Simulation summary

At the DFT (r2SCAN) level, Na3(HPO4)(H2PO4) (P1) shows a calculated bandgap energy of 5.47 eV.
At the hybrid DFT (HSE06) level, ordered Ba1.5Ca0.5SiO4 (P-3m1) shows a calculated bandgap energy of 6.40 eV.
According to DFT (r2SCAN), LuThPt2 (Fm-3m) has a calculated bandgap energy of 0.00 eV.
According to DFT (r2SCAN), ordered V2Ge0.5Si0.5C (P-6m2) has a calculated bandgap energy of 0.00 eV.
According to hybrid DFT (HSE06), Sr2ZrGeO6 (I4/m) has a calculated bandgap energy of 6.01 eV.
According to DD-r²SCANH, β-Na2S2 (P63/mmc) has a calculated bandgap energy of 3.45 eV.
According to DD-RSH-CAM with spin-orbit coupling, CaHSI (P6_3mc) has a calculated bandgap energy of 5.77 eV.
At the hybrid DFT (HSE06) level, Sr2Fe2O5 (Cmmm) shows a calculated bandgap energy of 3.50 eV. In the lab, Sr2Fe2O5 (Ima2) shows a band gap of 2.0 eV (film, optical transmission edge).